Formula  Space group  System  Functional  Remark  Theoretical E_g [eV]  measured
CdIrSr2  Cm, No. 8  +0.75% biaxial strain parallel to (001)  GGA-PBEsol  -  0.00  -
AsKLi2  R3m, No. 160  fixed KLi2P cell  HSE06  -  0.80  -
BiKSSe  Cm, No. 8  -  HSE06  doubtful: this method may have relaxed the cell to another structure than the given one  2.04  -
CuRh  P4mm, No. 99  -  HSE06  -  0.00  -
α-SeSn  -  -  GW (G₀W₀@r2SCAN)  -  1.05  band gap 0.9 eV (orthorhombic GeS type)
O6Sb2SnSr  R3, No. 146  uniaxial strain ε = +1.5% along [0001]  HSE12  -  4.62  -
ordered GaP0.25As0.75  Pm, No. 6  -  LDA  -  0.71  GaP0.25As0.75 (alloy, F-43m): band gap 1.72 eV (film, photoluminescence)
AlNaS2  I-4m2, No. 119  -  OFR2  -  2.71  -
P2SeTe2  R-3m, No. 166  -  MGGAC  -  0.35  -
ordered Sn0.25Si0.75  P3m1, No. 156  -  HSE06  -  0.50  -
Cd4MgSeTe4  Imm2, No. 44  -  LDA  -  0.65  -
GeLi2S3  Imm2, No. 44  -  r²SCAN  -  1.65  -
hexagonal FeGe  P6/mmm  -2.4% uniaxial strain along [1-100]  rev-vdW-DF2  -  0.00  unstrained FeGe (hexagonal kagome (CoSn type), P6/mmm): band gap 0 eV (metallic, no gap)
BaF6Ge  R-3m, No. 166  -  GGA-PBEsol  -  5.80  -
BaH3ISr  C2/m, No. 12  -  HSE06  -  2.97  -
CaPb4S3Se2  C2/m, No. 12  -  HISS  -  1.67  -